Calculations on VYSr2O6 in Fm-3m with DFT (PBEsol) yield a volume of 13.2 Å³/atom.
With PBE+D3(BJ), we obtain for AgCs2SbI6 in P4/mmm (under 4 GPa) a volume of 37.8 Å³/atom.
Calculations on PtNi3Si4 in Pm (+1.2% uniaxial strain parallel to [001]) with PET-OMAD-S (machine-learned potential) yield a volume of 12.7 Å³/atom.
Calculations on TiMo3N2 in Imm2 (-1% biaxial strain in the (001) plane) with DFT (LDA) yield a volume of 11.4 Å³/atom.
With vdW-DF, we obtain for ordered Ga2S1.5Se1.5 in P2/m a volume of 23.5 Å³/atom.
Calculations on TiHfSr2O6 in Amm2 (-0.75% isotropic strain within the (001) plane) with MACE-MPA-0 (machine-learned potential) yield a volume of 13.3 Å³/atom.
Experiment gives CsCl (Fm-3m) a volume of 43.24 Å³/atom (diffraction). With DFT (PBE), we obtain for rocksalt CsCl a volume of 44.0 Å³/atom.
Calculations on Ni2PCl in P4mm with rev-vdW-DF2 yield a volume of 16.3 Å³/atom.
As measured, GaN (P63mc) at ambient pressure has a volume of 11.52 Å³/atom (diffraction). With DFT (PBEsol), we obtain for GaN in P63/mmc (under 10 GPa) a volume of 10.6 Å³/atom.
With PET-MAD-S 1.6 (machine-learned potential), we obtain for AlB2N3 in P63mc (+1% isotropic strain within the (0001) plane) a volume of 7.5 Å³/atom.
Calculations on MgS2 in C2/m with RPBE yield a volume of 21.6 Å³/atom.
With rev-vdW-DF2, we obtain for AlIn3B2N6 in Cm a volume of 12.1 Å³/atom.
With rev-vdW-DF2, we obtain for NbScN2Br2 in P-6m2 a volume of 18.2 Å³/atom.
With GFN1-xTB (tight binding), we obtain for ordered Sn0.5Ge0.25Si0.25 in Pmm2 (-1.5% isotropic strain within the (001) plane) a volume of 27.3 Å³/atom.
Experimentally, unstrained Sn (I41/amd) has a volume of 27.05 Å³/atom (diffraction). With GFN1-xTB (tight binding), we obtain for Sn in Imma (-4.5% isotropic strain within the (001) plane) (remark: doubtful) a volume of 20.8 Å³/atom.
With r2SCAN+D3(BJ), we obtain for TaNbW2Se8 in P-6m2 (-0.5% uniaxial strain along [11-20]) a volume of 21.2 Å³/atom.
With MACE-MPA-0 (machine-learned potential), we obtain for GaB3SbAs3 in Ima2 a volume of 17.1 Å³/atom.
Experiment gives InBr (Cmcm) a volume of 32.67 Å³/atom (diffraction). Calculations on InBr in Cmcm with r2SCAN+rVV10 yield a volume of 31.3 Å³/atom.
Calculations on GaInCoLa in Cmmm with DFT (PBEsol) yield a volume of 20.9 Å³/atom.
Calculations on Mg2ZnCd3SSe5 in P3m1 with PET-OMAD-S (machine-learned potential) yield a volume of 25.9 Å³/atom.
Calculations on HfSi3O8 in C2/m with MACE-MPA-0 (machine-learned potential) yield a volume of 9.0 Å³/atom.
With PET-MAD-S 1.6+D3(BJ) (machine-learned potential), we obtain for ordered InSe0.75S0.25 in P3m1 (ordered, space group P3m1, 17% unlike pairs) a volume of 28.5 Å³/atom.
With DFT (LDA), we obtain for Li5PS4Cl2 in Amm2 a volume of 17.3 Å³/atom.
Calculations on Al2CuAg in Pmm2 (+1.5% uniaxial strain parallel to [001]) with PBE+D4 yield a volume of 14.8 Å³/atom.